crystal  symmetry  case  experiment  functional  result
trigonal HfTe₂ (hafnium ditelluride)  P-3m1, #164  -1.2% uniaxial strain along [0001]  -  rev-vdW-DF2  cell volume per atom 30 Å³ per atom
Hf2SiGe3N8  Cm  -  -  HSE06@PBE  calculated electronic band gap 2.4 eV
cubic Li₂AuGe  F-43m, #216  -  volume 14.68 Å³/atom (diffraction)  PBE+D3(BJ)  cell volume per atom 14 Å³ per atom
Ni2Cu3Al3  C2/m  -1.5% biaxial strain in the (010) plane  -  LDA  calculated electronic band gap 0.0 eV
trigonal KAgCl₂ (potassium dichloroargentate)  P-3m1, #164  -  -  PW91  θ_D from the mean sound velocity 157.2 K
AgAl  R-3m  +1.2% biaxial strain in the (0001) plane  -  PBE  mean density of states in a window of roughly ±0.2 eV centred on E_F 0.339 states/eV per atom; average v_F 10.14 10⁵ m/s
trigonal Sn₆S₅Se  P-3m1, #164  on the lattice of Pb6S5Se  -  PBEsol  Hill-averaged shear modulus G_H 28.62 GPa; VRH Young's modulus 70.07 GPa; C11 78.52 GPa; C12 20.31 GPa; C13 28.50 GPa; C33 69.36 GPa
orthorhombic Nb₃Pt₂Al₇  Fmmm, #69  -  -  PBEsol  enthalpy of formation -0.4 eV atom⁻¹
tetragonal Cu₂CdSiSe₄  I-4, #82  -  -  RPBE  electron effective mass m* 0.10 m_e
CsAlH4  I-4m2  -  -  HSE06@PBE  calculated electronic band gap 5.6 eV
tetragonal Y₃Ti₃Al₂C₂  P4mm, #99  +4.5% biaxial strain in the (100) plane  -  PBE  c-axis length 9.535 Å; crystal density 4.064 g/cm^3; average nearest-neighbour interatomic distance 2.380 Å; shortest Y–neighbor distance in the first coordination shell 2.249 Å; longest Y–neighbour distance in the first coordination sphere 2.377 Å; strain perpendicular to the (100) plane -2.657 %
Ru2GeSi  P4/mmm  at 8 GPa  -  LDA (VWN)  mean density of states in a window of roughly ±0.2 eV centred on E_F 0.151 states/eV per atom; average v_F 8.575 10⁵ m/s